SevenNet-0 (machine-learned potential) run on TiWSi4 (Amm2) finished: shear modulus (Hill average) = 48.31 GPa, Young's modulus (Hill average) = 132.6 GPa
HSE06@PBE run on BaSrW2O8 (I-4) finished: computed band gap = 6.26 eV
LDA run on Au2HgSn (P-6m2) finished: lattice constant a = 4.255 Å, lattice constant c = 16.61 Å, density = 13.64 g/cm³, mean distance to the nearest neighbour = 2.786 Å, shortest distance from Hg to its first shell of neighbours = 2.808 Å, longest distance from Hg to its first shell of neighbours = 2.816 Å
PBE run on SnZnPF (P4/mmm) finished: bulk modulus = 47 GPa
PBEsol run on ordered InGa0.5Al0.5S3 (P-6m2) finished: bulk modulus = 83 GPa
PBE run on Co2Pd3GeSb (Fd-3m) finished: volume = 16.0 Å³ per atom
r2SCAN run on Ti4VCN4 (Immm), +1.6% biaxial strain in the (001) plane finished: longest distance from N to its first shell of neighbours = 2.157 Å, strain normal to the (001) plane = -0.914 %
PBEsol run on TiMo3Co8 (P-4m2), ε_biax = +2% in the (001) plane, all other strains zero (remark: doubtful) finished: energy relative to the unstrained cell = 15.67 meV/atom
HSE06 run on ordered Zr0.5Ti0.5S2 (P-3m1), under +3.6% shear between [0001] and [1-100] (remark: doubtful: the step to a band edge, which was taken from another method's bands, may not hold here) finished: computed band gap = 0.75 eV
PBEsol run on Mo4GaS8 (F-43m) finished: magnetic moment = 0.05 μB per atom
PBEsol run on TaWMo2Si8 (Cmm2), external pressure of 3 GPa finished: volume = 13.4 Å³ per atom
PBEsol run on LiAgFeTe2 (C2/m), at 1.5 GPa (remark: not the ground state) finished: density of states within about 0.2 eV of the Fermi level = 0.925 states/eV per atom, spin polarisation near the Fermi level = -68.23 %, largest spin moment on one atom = 2.822 μB
PBE run on ordered Ba0.5Sr0.5ZrO3 (P4/mmm), (001) in-plane biaxial strain of +0.75% (remark: doubtful) finished: hole mass (harmonic mean over directions) = 1.230 m_e
PET-OMAD-S (machine-learned potential) run on Sn2Ge3SiN8 (Cm) finished: shear modulus (Hill average) = 142.0 GPa, Young's modulus (Hill average) = 347.8 GPa
PBEsol run on ordered CaSnSe1.5Te1.5 (Cm) finished: density = 5.279 g/cm³, mean distance to the nearest neighbour = 2.814 Å, lattice constant a = 16.49 Å, lattice constant b = 5.112 Å, lattice constant c = 7.059 Å, β of the conventional cell = 97.81 °
PBEsol run on Ta2O5 (Cmmm), started as P2/m finished: volume = 13.8 Å³ per atom; vs expt.: Ta2O5 (Pmmm): volume 12.73 Å³/atom (diffraction)
r2SCAN run on BaSiF6 (P2/m) (remark: doubtful) finished: computed band gap = 2.81 eV
PBE0@PBE run on ordered ZnS0.5Se0.5 (P3m1), P3m1 configuration, 25% heteroatomic pairs finished: computed band gap = 3.07 eV
PET-OMat-S (machine-learned potential) run on Mn2InB2 (Cmmm) (remark: without LO-TO splitting) finished: highest zone-center phonon = 882 cm⁻¹
r2SCAN+rVV10 run on Sc2TaNbO8 (I-4) finished: hole mass (harmonic mean over directions) = 1.758 m_e
PET-OMat-S (machine-learned potential) run on WMo (Cmmm) finished: lowest optical phonon at the zone centre (negative if imaginary) = 137.4 cm⁻¹
GW (G₀W₀@PBE) run on ZnSiN2 (R3m), (0001) in-plane biaxial strain of -2.4% finished: computed smallest direct gap = 2.169 eV
MACE-MPA-0+D3(BJ) (machine-learned potential) run on vacancy-ordered double perovskite Cs2PbCl6 (Fm-3m) finished: volume = 32.6 Å³ per atom; vs expt.: volume 31.38 Å³/atom (diffraction)
PW91 run on CrN (Fm-3m), cell parameters taken from NbN finished: magnetic moment = 1.44 μB per atom
PBEsol run on Mo3Ru6Ni (P3m1), +1.5% uniaxial strain parallel to [1-100] finished: volume = 13.8 Å³ per atom
PET-OMat-S (machine-learned potential) run on Te (Pm-3m) finished: volume = 32.9 Å³ per atom; vs expt.: Te (P3121): volume 34.00 Å³/atom (diffraction)
PBEsol run on MoSTe, 2D sheet, -2% uniaxial strain along the shortest lattice vector finished: energy relative to the unstrained cell = 4.660 meV/atom, uniaxial stress, positive in tension = -2.409 N/m
LDA run on NaAlS2 (I41/amd) finished: lowest optical phonon at the zone centre (negative if imaginary) = -172.4 cm⁻¹
LAK run on zircon-type ScPO4 (I41/amd) finished: computed smallest direct gap = 5.720 eV
PBEsol run on PbSi2C2Sn (P3m1) finished: density = 6.801 g/cm³, mean distance to the nearest neighbour = 2.107 Å, lattice constant a = 3.139 Å, lattice constant c = 11.62 Å, mean distance from the Pb site to its 10 nearest neighbours = 3.315 Å
PBEsol run on ordered AlAs0.5Sb0.5 (F-43m), (001) in-plane biaxial strain of -1% finished: volume = 25.8 Å³ per atom
HSE06 run on YScSi2O7 (C2) finished: computed band gap = 6.74 eV